Calculated properties

crystal, space group, case, measured, functional, result
InGaAlN3, Cm, -, -, DFT-PBEsol, ρ 5.724 g/cc; average nearest-neighbour interatomic distance 1.942 Å; a-axis length 10.84 Å; b-axis lattice constant 3.247 Å; length of lattice vector c 4.621 Å; lattice angle β of the conventional cell 115.2 °
Mn₆AgZnN₂, P4/mmm, +2.4% uniaxial strain parallel to [100], -, MACE-MPA-0 (machine-learned potential), average volume per atom 11.9 Å^3/atom
wurtzite SiC, -, +1% uniaxial strain parallel to [0001], unstrained SiC (P63mc): volume 10.34 Å³/atom (diffraction), MACE-MPA-0+D3(BJ) (machine-learned potential), average volume per atom 10.5 Å^3/atom
CrNbN2, P4/mmm, -, -, DFT-PBEsol, average volume per atom 9.7 Å^3/atom
ScAuSTe, Pmm2, -, -, PET-OMAD-S (machine-learned potential), average volume per atom 22.0 Å^3/atom
MoSeTe, R3m, +4.5% shear deformation between [11̄00] and [0001], -, r²SCAN+D3(BJ)-ATM, static dielectric constant κ 15.3
Ta₂NbSe₂Te₄, Cm, -0.75% uniaxial strain parallel to [001], -, PBE+D3(BJ), a-axis length 14.13 Å; b-axis lattice constant 3.524 Å; length of lattice vector c 8.919 Å; ρ 8.854 g/cc; average nearest-neighbour interatomic distance 2.641 Å; shortest Nb–X distance (X in the first shell) 2.555 Å
SnSiO₄, Cmmm, +1% uniaxial strain parallel to [001], -, HSE06@PBE, calculated electronic band gap 3.61 eV
K₂NaCl₃, P3̄m1, -, -, WC, calculated electronic band gap 4.89 eV
Ga₅AlN₆, Cm, under biaxial strain of -1.2% in the (001) plane, -, DFT-PBE, average volume per atom 11.4 Å^3/atom
B1 HfC, -, +2% uniaxial strain parallel to [001], -, PET-MAD-S 1.6 (machine-learned potential), elastic strain energy 6.921 meV atom⁻¹; uniaxial stress σ (positive in tension) 8.532 GPa
TiO₂, P4₂/nmc, -, "TiO2 (P42/mnm): volume 10.39 Å³/atom (300 K, diffraction)", DFT (LDA), average volume per atom 9.4 Å^3/atom